Computed values

At the PBEsol level, 4H diamond (carbon) (P6_3/mmc, No. 194) shows a directional harmonic mean hole mass ⟨1/m_h*⟩⁻¹ of 0.475 m_0. In the lab, C (diamond, Fd-3m) shows a hole mass of 0.75 m_e (298 K). At the LDA level, the hafnium platinum silicide Hf4PtSi3 (Pm, No. 6) shows an electronic density of states near the Fermi level (within about 0.2 eV) of 0.589 states/eV per atom. At the SevenNet-0 (machine-learned potential) level, the potassium yttrium gold chloride K2YAuCl6 (Fm-3m, No. 225) shows a formation energy from the elements of -1.73 eV atom⁻¹. At the PBE level, Fe3 Li2 O8 Te1 (P6_3mc, No. 186) (at 3 gigapascals) shows an electronic density of states near the Fermi level (within about 0.4 eV) of 0.578 states/eV per atom, a spin polarisation near the Fermi level of -30.01 % and a maximum local spin moment of 3.464 μB. At the SCAN level, C2 Ge2 Pb1 Si3 (Amm2, No. 38) (remark: doubtful: it includes the strain energy of another functional's geometry) shows a formation energy from the elements of 0.50 eV atom⁻¹. According to optB88-vdW, a sheet of InTe has a lowest q = 0 optical phonon frequency ν_opt (minus sign if imaginary) of 22.32 cm⁻¹. At the PBE level, Si6C5Ge (Cm) shows an average volume per atom of 12.0 Å^3/atom. At the PBE level, the strontium hafnium copper antimonide SrHfCu2Sb4 (P4mm, No. 99) shows an a-axis lattice constant of 4.298 Å, a lattice constant c of 10.20 Å, a mass density of 7.758 g cm⁻³, a ⟨d_NN⟩ of 2.888 Å, a minimum distance from Cu to its nearest neighbors of 2.640 Å and a largest Cu–ligand distance in the first coordination shell of 2.678 Å. At the PET-MAD-S 1.6 (machine-learned potential) level, S1 Se5 Zn6 (P3m1, No. 156) shows a lowest q = 0 optical phonon frequency ν_opt (minus sign if imaginary) of 33.47 cm⁻¹. At the r2SCAN level, B1 In1 P1 Sb1 (R3m, No. 160) (at 6 gigapascals) shows an average volume per atom of 20.5 Å^3/atom. According to PBE+D4, diarsenic tritelluride (As2Te3) (C2/m, No. 12) has an average volume per atom of 27.9 Å^3/atom. In the lab, it shows a volume of 28.25 Å³/atom (diffraction). According to PET-OMat-S (machine-learned potential), Cu6InBi intermetallic (Pmm2, No. 25) (biaxially strained by +3.6% in the (001) plane) has a strain-induced change in total energy of 11.50 meV per atom and an average in-plane stress (tensile positive) of 2.958 GPa. According to PBE, SrCeO3 (P3m1) (+2.4% biaxial strain in the (0001) plane, other dimensions held) has a lowest q = 0 optical phonon frequency ν_opt (minus sign if imaginary) of 97.88 cm⁻¹, an orientationally averaged electronic relative permittivity ε_r,∞ of 5.815 and a zero-frequency electronic refractive index (directional average) of 2.411. According to AM05, brannerite cadmium metavanadate has a directional harmonic mean hole mass ⟨1/m_h*⟩⁻¹ of 1.127 m_0. At the SevenNet-l3i5 (machine-learned potential) level, the lead strontium hafnium oxide PbSrHf2O6 (P-6m2, No. 187) (remark: without LO-TO splitting) shows a highest Γ-point phonon frequency of 679 cm⁻¹. According to PBE, Sn (Pm-3m) has an average volume per atom of 29.5 Å^3/atom. As measured, Sn (I41/amd) has a volume of 27.06 Å³/atom (298 K, diffraction).